## Ni4Pd(001) slab [#12], 5.3 Å thick film
PBEsol results
calculated energy gap: 0.0 eV

## SrTa2O6 [C2/m]
PBEsol results
calculated energy gap: 4.1 eV
measured: SrTa2O6 (orthorhombic, Pnma): band gap 4.4 eV

## YBaTeSeH [#47]
AM05 results
calculated energy gap: 1.1 eV

## AlMgPd2 [#123]
LAK results
calculated energy gap: 0.0 eV

## PdLaSb2, (100)-oriented film, thickness t ≈ 9 Å
optPBE-vdW results
calculated energy gap: 0.0 eV

## Sr2CuGaO3S [P4/nmm], (100) surface, 7.7 Å film
HSE06 results
calculated energy gap: 1.2 eV
measured: bulk Sr2CuGaO3S (P4/nmm): band gap 2.43 eV (powder, diffuse reflectance)

## V7Ta6 [#166]
HSE06 results
calculated energy gap: 0.0 eV

## Al2BP3, (100)-oriented film, thickness ≈ 7 Å, indices referred to the ordered cell, Sb substituted for the outermost P
HSE06 results
calculated energy gap: 0.8 eV

## HfNa2I6 [#148]
r2SCAN+D3(BJ) results
calculated energy gap: 2.5 eV

## In3Hg2Ag3Te8 [#81]
HSE06 results
calculated energy gap: 0.7 eV

## Zr3Pt3AlGa2 [Amm2]
PBEsol results
calculated energy gap: 0.0 eV

## AlGa2InP4(11-20) slab [#156], 3.9 Å thick film
HSE06 results
calculated energy gap: 2.8 eV

## Bi2Mg6N [#225]
HSE06 results
calculated energy gap: 0.0 eV

## Ni2PtRu(100) slab [#119], 7.3 Å thick film
MVS results
calculated energy gap: 0.0 eV

## Mo2TaTi(001) slab [#63], 9.0 Å thick film
HSE06 results
calculated energy gap: 0.0 eV

## GaNbO4 [P2/c], (001) surface, 7.4 Å film
r2SCAN results
calculated energy gap: 3.1 eV